PbTlNa<sub>2</sub>Cl<sub>6</sub> in R3 by r2SCAN+rVV10 → electron effective mass m* 9.80 m_0
Mn<sub>3</sub>SnP<sub>6</sub>O<sub>24</sub> in P1 by r2SCAN+U → electron effective mass m* 32.00 m_0
SrCdCl4 in I41/a by r2SCAN+rVV10 → electron effective mass m* 0.48 m_0
Na5ClF4 in C2/m by r²SCAN → electron effective mass m* 0.54 m_0
K3Na2GaBr6 in C2/m by r2SCAN+rVV10 → electron effective mass m* 0.82 m_0
CrScY<sub>2</sub>S<sub>6</sub> in P2<sub>1</sub>/c by r²SCAN → electron effective mass m* 2.00 m_0
RuK<sub>3</sub>H<sub>7</sub> in Fmm2 by r²SCAN → electron effective mass m* 0.77 m_0
CuK<sub>2</sub>Rb<sub>3</sub>Sb<sub>2</sub> in R-3m by r2SCAN+rVV10 → electron effective mass m* 0.22 m_0
C<sub>6</sub>H<sub>14</sub>Cl<sub>2</sub>N<sub>2</sub>O<sub>2</sub>Zn in P-1 by r2SCAN+rVV10 → electron effective mass m* 9.60 m_0
XeNO<sub>3</sub>F in P2<sub>1</sub>/c by r2SCAN+rVV10 → electron effective mass m* 3.40 m_0
Zn3In2O6 in R3m by r²SCAN → electron effective mass m* 0.21 m_0
BiCaO<sub>2</sub>At in I4mm by r²SCAN → electron effective mass m* 0.33 m_0
Ba<sub>5</sub>B<sub>3</sub>O<sub>9</sub>F in Pnma by r²SCAN → electron effective mass m* 0.62 m_0
Ga<sub>2</sub>TlNaCl<sub>8</sub> in R-3 by r2SCAN+rVV10 → electron effective mass m* 1.10 m_0
C13H18O2 in P-1 by r2SCAN+rVV10 → electron effective mass m* 3.40 m_0
orthorhombic antiperovskite Sr<sub>3</sub>SiO by r2SCAN+rVV10 → electron effective mass m* 0.24 m_0
CdCaBaSb<sub>2</sub> in Cmc2<sub>1</sub> by r2SCAN+rVV10 → electron effective mass m* 0.31 m_0
cinnabar (HgS) by r2SCAN+rVV10 → electron effective mass m* 0.53 m_0; vs experiment: HgS (sphalerite, F-43m): electron mass 0.045 m_e
TiRaTeO<sub>6</sub> in P-31c by r²SCAN → electron effective mass m* 1.10 m_0
C<sub>5</sub>H<sub>9</sub>N<sub>2</sub>NaO<sub>6</sub> in P-1 by r2SCAN+rVV10 → electron effective mass m* 7.40 m_0
NpMgCa<sub>2</sub>N<sub>4</sub> in I4/mmm by r²SCAN → electron effective mass m* 3.00 m_0
NpLa<sub>2</sub>TlO<sub>8</sub> in P2/m by r²SCAN → electron effective mass m* 5.20 m_0
In3Sb5O12 in I-43m by r²SCAN → electron effective mass m* 1.10 m_0
cubic SnMg<sub>2</sub> by r²SCAN → electron effective mass m* 0.24 m_0; vs experiment: electron mass 1.2 m_e (density-of-states mass)
spinel MgLu<sub>2</sub>Se<sub>4</sub> by r2SCAN+rVV10 → electron effective mass m* 0.40 m_0
YOAt in P4/nmm by r2SCAN+rVV10 → electron effective mass m* 1.60 m_0
C<sub>22</sub>H<sub>30</sub>N<sub>4</sub>O<sub>6</sub> in P-1 by r2SCAN+rVV10 → electron effective mass m* 22.00 m_0
CaCuSbTe3 in P21/m by r2SCAN+rVV10 → electron effective mass m* 0.37 m_0
AmAl<sub>4</sub>Pr<sub>3</sub>O<sub>12</sub> in C2 by r²SCAN → electron effective mass m* 8.80 m_0
Zr<sub>2</sub>Br<sub>3</sub>Cl in Pmn2<sub>1</sub> by r2SCAN+rVV10 → electron effective mass m* 1.00 m_0
Cr<sub>2</sub>EuRbO<sub>8</sub> in C2/m by r²SCAN → electron effective mass m* 22.00 m_0
C<sub>16</sub>H<sub>20</sub>N<sub>2</sub>OS in P-1 by r2SCAN+rVV10 → electron effective mass m* 8.70 m_0